At the HSE06 level, ordered CdSe$_{0.25}$S$_{0.25}$Te$_{0.5}$ in I$\bar{4}$, #82 shows a theoretical VBM–CBM gap of 1.5 eV.
According to HSE06, ScYO$_3$ in R3, #146 has an a-axis length of 5.651 Å and a cell parameter along the c axis of 14.73 Å.
According to r2SCAN+D3(BJ), a phosphorus-on-selenium substitution (site 2 of 5) in ordered Ga$_{0.5}$Al$_{0.5}$Te$_{0.375}$Se$_{0.625}$ in P3m1, #156 (substituted fraction x = 1/20) has an a-axis length of 3.882 Å, a cell parameter along the c axis of 32.77 Å, a mean dopant-site bond length (CN = 3) of 2.348 Å and a relative change in volume per atom of -0.860 %.
At the r2SCAN level, a neutral missing oxygen atom (site 2 of 2) in Ti$_4$CaO$_8$ in R$\bar{3}$m, #166 (26-atom supercell, referenced to the pure elements) shows an E$_f$ of 6.1 eV.
At the PBEsol level, a neutral In vacancy (site 1 of 2) in Sc3In2AlN6 in Pmm2 (48-atom cell) (remark: doubtful: the moment doesn't fit the electron count, so bands are partly filled on this k-mesh) shows a M$_{tot}$ per cell of 0.601 μ_B and a maximum atom-resolved spin moment of 0.040 μ_B.
According to HSE03, a neutral missing palladium atom (site 4 of 5) in Pd$_{14}$CrV in P4/mmm, #123 (32 atoms per supercell) (remark: doubtful) has a M$_{tot}$ per cell of 6.046 μ_B.
According to LDA, a neutral missing zinc atom (site 2 of 5) in Zn$_5$Cd$_2$S$_6$Te in R3m, #160 (42 atoms per supercell) has a M$_{tot}$ per cell of 0.000 μ_B and a maximum atom-resolved spin moment of 0.000 μ_B.
According to r2SCAN, a two-dimensional crystal of LiH$_2$N has an electron affinity χ of 1.1 eV.
According to PET-OMat-S (machine-learned potential), Heusler ScPd2Sn in Fm-3m has a volume per atom of 18 Å3/atom. Experimentally, it has a volume of 17.19 Å³/atom (diffraction).
According to optPBE-vdW, ordered Cu$_2$ZnSn$_{0.5}$Ge$_{0.5}$Se$_{0.5}$S$_{1.5}$Te$_2$ in Cm, #8 (remark: doubtful: it includes the strain energy of another functional's geometry) has an enthalpy of mixing ΔH$_{mix}$ from the Cm end members Cu$_4$Zn$_2$Sn$_2$SeS$_3$Te$_4$ and Cu$_4$Zn$_2$Ge$_2$SeS$_3$Te$_4$ of 4.823 meV per atom.
According to MS1, a lanthanum-on-strontium substitution in AgAuSr in Pnma, #62 (substituted fraction x = 1/8) has a DOS near E$_F$ (about ±0.4 eV) of 0.404 states/eV per atom.
According to r2SCAN+D3(BJ)-ATM, a sulfur-on-chlorine substitution (site 1 of 3) in AlCsCl$_4$ in Pnma, #62 (substituted fraction x = 1/32) has a M$_{tot}$ per cell of 1 μ_B and a maximum atom-resolved spin moment of 0.566 μ_B.
At the rev-vdW-DF2 level, W3Mo3Cr2N8 in P3m1 shows a DOS near E$_F$ (about ±0.4 eV) of 0.518 states/eV per atom.
According to r2SCAN+D3(BJ), Al3In5O12 in Imm2 has an electron effective mass of 0.25 m_e.
At the r2SCAN level, a vanadium-on-copper substitution in 3R β-CuCNS in R3m, #160 (12.5% V substitution) (remark: doubtful) shows a maximum atom-resolved spin moment of 2.324 μ_B.
According to HSE06, the (100) RbCl$_2$ surface in I4/mmm, #139 (film thickness 4.5 Å) has a theoretical smallest valence-to-conduction band gap at the same k-point of 3.966 eV.
At the PBEsol level, the (001) PtRu$_6$Nb$_5$ surface in Immm, #71 (film thickness 6.3 Å) shows a WF of 4.8 eV.
According to PBEsol+DMFT, a neutral missing gallium atom in GaNi$_2$V in P6$_3$/mmc, #194 (32 atoms per supercell) has a largest lasting magnetic moment of any d shell in the paramagnetic regime of 0.604 μ_B and a largest instantaneous d-electron local moment of 2.060 μ_B.
At the PET-MAD-S 1.6+D3(BJ) (machine-learned potential) level, an indium-on-zirconium substitution in ZrSnK$_2$Se$_4$ in P2/m, #10 (substituted fraction x = 1/4) shows a ΔE$_{sub}$ of 2.8 eV.
According to HISS+SOC, the (100) InLaO surface in P4/nmm, #129 (film thickness 4.0 Å) (remark: doubtful) has a DOS near E$_F$ (about ±0.2 eV) of 0.425 states/eV per atom.
According to PBEsol, CsClF$_6$ in R$\bar{3}$m, #166 has a volume per atom of 18 Å3/atom.
According to PET-OMat-S+D3(BJ) (machine-learned potential), a neutral As vacancy in Rb2AsP2 in Fmmm (30-atom cell, from the pure elements) has an E$_f$ of 1.4 eV.
According to r2SCAN, Mo$_2$CaGe$_2$C in P4/mmm, #123 has a DOS near E$_F$ (about ±0.4 eV) of 0.445 states/eV per atom.
At the r2SCAN level, ordered Sn$_{0.4375}$Ge$_{0.5625}$ in P1, #1 shows an a-axis length of 4.289 Å, a b-axis lattice constant of 7.422 Å and a cell parameter along the c axis of 14.74 Å.